{"compound": "Ga2BAs3", "space_group": "Imm2", "system": "(100) surface, 3.8 Å film", "method": "revPBE+D3(BJ)", "calculated bandgap [eV]": 1.54}
{"compound": "Mg6S2Se3Te", "space_group": "P3m1", "system": "Br substituting for Se (site 1 of 3), 1 in 12", "method": "GGA-PBEsol", "substitutional energy [eV]": 1.32}
{"compound": "Mn", "space_group": "Fm-3m", "method": "revPBE", "remark": "doubtful", "calculated bandgap [eV]": 0.00, "experiment": "Mn (P4132): band gap = 0 eV (a metal, no gap)"}
{"compound": "beta-Ge3N4", "space_group": "P63/m", "system": "(0001) facet, 7.7-Å-thick slab", "method": "r²SCAN", "VBM depth below vacuum [eV]": 6.19}
{"compound": "AgGaO2", "space_group": "P3m1", "system": "(11-20) surface, 6.3 Å film", "method": "GGA-PBEsol", "surface energy γ [J/m^2]": 0.20}
{"compound": "InSbSeTe2", "space_group": "R3m", "system": "As substituting for Te (6-fold site), 1 in 14", "method": "r2SCAN+D3(BJ)", "calculated widest DOS gap near the Fermi level EF [eV]": 0.463, "calculated occupied-unoccupied gap [eV]": 0.000}
{"compound": "B2 Ba1 S4", "space_group": "Cc", "system": "neutral B interstitial (B_i), 28 atoms per supercell, pure elements as reference", "method": "MACE-MPA-0 (machine-learned potential)", "E_form [eV]": 1.89}
{"compound": "As1 Cu2", "space_group": "P4/nmm", "system": "(0 0 1) facet, 17.8-Å-thick slab", "method": "GGA-PBE", "remark": "doubtful", "surface energy γ [J/m^2]": 0.61}
{"compound": "FeSi-type RuSi", "system": "neutral Si-on-Ru antisite defect (Si_Ru), 32-atom supercell", "method": "GGA-PBEsol", "remark": "doubtful", "M_tot per cell [Bohr magnetons]": 0.387, "largest single-site spin moment (m_max) [Bohr magnetons]": 0.037}
{"compound": "clinocervantite (SbO2)", "method": "PBEsol+D3(BJ)", "formation energy from the elements [eV/atom]": -1.31, "experiment": "SbO2 (phase not stated): formation enthalpy = -1.516 eV/atom (calorimetry)"}
{"compound": "Ga1 In2 Sb3", "space_group": "Imm2", "system": "(0 1 0) facet, 20.3-Å-thick slab", "method": "r2SCAN+rVV10", "EA [eV]": 4.20}
{"compound": "SnGeSe2", "space_group": "Pmc21", "method": "rev-vdW-DF2", "mean atomic volume [Å^3/atom]": 25.3}
{"compound": "ordered Si0.5Ge0.375Sn0.125", "space_group": "P3m1", "method": "GGA-PBEsol", "density of states within about 0.4 eV of the Fermi energy [states/eV per atom]": 0.119}
{"compound": "Mo1 Si6 W2", "space_group": "C222", "system": "(0 0 1) facet, 19.7-Å-thick slab", "method": "LDA", "surface energy γ [J/m^2]": 2.32}
{"compound": "As1 P1 Si1 Zn1", "space_group": "R3m", "system": "(11-20) facet, 9.7-Å-thick slab", "method": "GGA-PBEsol", "WF [eV]": 4.92}
{"compound": "Co1 Mn1 V2", "space_group": "P4/mmm", "method": "vdW-DF-cx", "formation energy from the elements [eV/atom]": -0.21}